marcasite-type RuSb2 (Pnnm) | DFT-HSE06 | θ_Debye: 386 K; vs measured: Debye temperature 359 K (single crystal, calorimetric, specific heat)